We ran SevenNet-0 (machine-learned potential) on PbCdTe2 [I4/mcm] (remark: without LO-TO splitting) and found that its highest optical phonon frequency at Γ is 141 1/cm. We ran GGA-PBE on triclinic CaGe<sub>2</sub>O<sub>5</sub> (-1.5% uniaxial strain along [010]) and found that its harmonic average of the effective mass of holes over crystal directions is 2.682 m₀, its energy relative to the unstrained structure is 0.009 meV atom⁻¹ and its σ (uniaxial, tension positive) is -0.122 GPa. When WGeSiO6 [P2] is calculated with PET-OMat-S (machine-learned potential), the volume is 17 Å³ per atom. When Ca10As5ClBr4 [R-3m] is calculated with PET-OMat-S (machine-learned potential), the G<sub>H</sub> is 18.04 GPa, the Young's modulus (Voigt–Reuss–Hill average) is 45.19 GPa, the C<sub>11</sub> is 64.71 GPa, the C<sub>12</sub> is 20.65 GPa, the C<sub>13</sub> is 15.15 GPa and the C<sub>33</sub> is 47.09 GPa. We ran PET-MAD-S 1.6 (machine-learned potential) on AgGeN<sub>4</sub>Sc<sub>2</sub> [#187] and found that its G<sub>H</sub> is 38.63 GPa, its Young's modulus (Voigt–Reuss–Hill average) is 106.8 GPa, its C<sub>11</sub> is 181.3 GPa, its C<sub>12</sub> is 154.1 GPa, its C<sub>13</sub> is 100.1 GPa and its C<sub>33</sub> is 292.2 GPa. We ran GGA-PBE on ordered Sc<sub>0.75</sub>Ga<sub>0.25</sub>N [#123] and found that its bulk modulus B<sub>0</sub> is 195 GPa. We ran PBE+D3(BJ) on ordered In<sub>0.75</sub>Ga<sub>0.25</sub>Se [#156] (-1% biaxial strain in the (0001) plane) and found that its energy relative to the unstrained structure is 1.528 meV atom⁻¹ and its ⟨σ<sub>∥</sub>⟩ (tension positive) is -0.851 GPa. We ran GGA-PBEsol on O<sub>4</sub>VW [#65] (spins ferromagnetic) and found that its magnetic moment is 0.3 Bohr magnetons per atom. We ran GGA-PBEsol on Hf<sub>2</sub>N<sub>5</sub>W<sub>3</sub> [#166] and found that its calculated band gap is 0.0 eV. When Bi<sub>6</sub>GaIn<sub>5</sub> [#115] is calculated with GGA-PBEsol, the volume is 29 Å³ per atom. When Y3ScIn4Al4N12 [P3m1] is calculated with PET-MAD-S 1.6 (machine-learned potential), the volume is 12 Å³ per atom. When Hg-1223 (Ba<sub>2</sub>Ca<sub>2</sub>Cu<sub>3</sub>HgO<sub>8</sub>) (+2.4% uniaxial strain along [100], other dimensions held) is calculated with MACE-MPA-0 (machine-learned potential), the energy relative to the unstrained structure is 4.805 meV atom⁻¹ and the σ (uniaxial, tension positive) is 4.034 GPa. We ran GGA-PBEsol on CdF<sub>2</sub> [#136] (at 2.5 GPa) and found that its cell parameter a is 5.050 Å, its length of lattice vector c is 3.506 Å, its mass density is 5.586 g cm⁻³, its mean nearest-neighbour (NN) spacing is 2.193 Å and its average of the 6 shortest interatomic distances from the Cd site is 2.218 Å. In the lab, CdF2 (Fm-3m) at ambient pressure shows a density of 6.33 g/cm³ (298 K). We ran r2SCAN meta-GGA on ordered InP<sub>0.5</sub>As<sub>0.5</sub> [#31] and found that its bulk modulus B<sub>0</sub> is 63 GPa. When 2H-SiC [P63mc] (-2% biaxial strain in the (11-20) plane) is calculated with MEAM (force field), the volume is 10 Å³ per atom. In experiments on unstrained SiC (P63mc), the volume is 10.34 Å³/atom (diffraction). We ran DFT-LDA on WAl [R-3m] and found that its mean density of states in a window of roughly ±0.2 eV centred on E<sub>F</sub> is 0.565 states/eV per atom and its average band velocity magnitude at E<sub>F</sub> is 5.861 10⁵ m/s. When Al<sub>2</sub>CoIr [#123] is calculated with GGA-PBE, the volume is 13 Å³ per atom. When Al<sub>5</sub>Ni [#71] (at 1.5 GPa) is calculated with r2SCAN meta-GGA, the volume is 15 Å³ per atom. When LaN<sub>3</sub>O<sub>6</sub> [#160] is calculated with GGA-PBEsol, the harmonic average of the effective mass of holes over crystal directions is 2.669 m₀. We ran GGA-PBEsol on HfPt<sub>6</sub>Si<sub>6</sub> [#191] (at 5 GPa) and found that its volumetric change is -2.390 %. When O<sub>4</sub>PTa [#65] is calculated with MACE-MPA-0 (machine-learned potential) (remark: without LO-TO splitting), the highest optical phonon frequency at Γ is 595 1/cm. We ran GFN1-xTB (tight binding) on WMoSe4 [P-6m2] (-0.8% biaxial strain in the (0001) plane) (remark: doubtful: it relaxed to a cell whose proportions differ from the given one's by over 8%) and found that its volume is 19 Å³ per atom. We ran GGA-PBEsol on CoZnO2 [P3m1] (P3m1 order with 33% unlike pairs) (remark: doubtful) and found that its mean density of states in a window of roughly ±0.4 eV centred on E<sub>F</sub> is 0.546 states/eV per atom and its degree of spin polarisation around E<sub>F</sub> is -78.68 %. We ran r2SCAN meta-GGA on Hf<sub>3</sub>O<sub>8</sub>W [#38] (remark: doubtful: it includes the strain energy of another functional's geometry) and found that its formation enthalpy is -3.3 eV atom⁻¹.